{"compound": "GeSb2Se2Te2", "system": "sheet", "method": "r2SCAN", "mean in-plane stiffness (2D Young's modulus) [N/m]": 84.39}
{"compound": "Mg5In", "space_group": "P-62m, No. 189", "system": "+1.6% biaxial strain in the (0001) plane", "method": "PBE", "atomic volume [Å³ per atom]": 23.4}
{"compound": "Ge2C3", "space_group": "R3m, No. 160", "system": "on the lattice of Si2C3", "method": "SCAN", "average DOS within approximately ±0.2 eV of the Fermi level [states/eV per atom]": 0.157}
{"compound": "Li2NiCuO4", "space_group": "I-4m2", "method": "r2SCAN", "theoretical E_gap [eV]": 0.00}
{"compound": "ordered Sn0.75Ge0.25Se2", "space_group": "C2/m, No. 12", "method": "PET-MAD-S 1.6+D3(BJ) (machine-learned potential)", "atomic volume [Å³ per atom]": 25.3}
{"compound": "AgNiAsCl", "space_group": "R3m, No. 160", "system": "-0.75% biaxial strain in the (0001) plane", "method": "PBEsol", "atomic volume [Å³ per atom]": 17.2}
{"compound": "δ′-NbN", "method": "PBEsol", "atomic volume [Å³ per atom]": 10.6, "measured": "volume 10.55 Å³/atom (diffraction)"}
{"compound": "L10 IrMn", "space_group": "P4/mmm", "system": "+1.2% biaxial strain in the (110) plane", "method": "PBE", "magnetization M [μB/atom]": 0.00}
{"compound": "rock-salt InN", "space_group": "Fm-3m", "method": "MACE-MPA-0 (machine-learned potential)", "atomic volume [Å³ per atom]": 12.9, "measured": "InN (P63mc): volume 15.39 Å³/atom (diffraction)"}
{"compound": "Mo5B6", "space_group": "Cmmm, No. 65", "method": "r2SCAN", "atomic volume [Å³ per atom]": 9.9}
{"compound": "AuCuI2", "space_group": "P3m1, No. 156", "method": "WC", "directional harmonic mean hole mass ⟨1/mh*⟩⁻¹ [m0]": 0.283, "modulus of rigidity (Hill average) [GPa]": 8.61, "Hill-averaged Young's modulus [GPa]": 24.12, "stiffness matrix element C11 [GPa]": 48.61, "stiffness matrix element C12 [GPa]": 32.62}
{"compound": "Se3Cl2", "space_group": "P21/c, No. 14", "system": "+2.4% uniaxial strain along [100]", "method": "PET-MAD-S 1.6+D3(BJ) (machine-learned potential)", "atomic volume [Å³ per atom]": 26.6}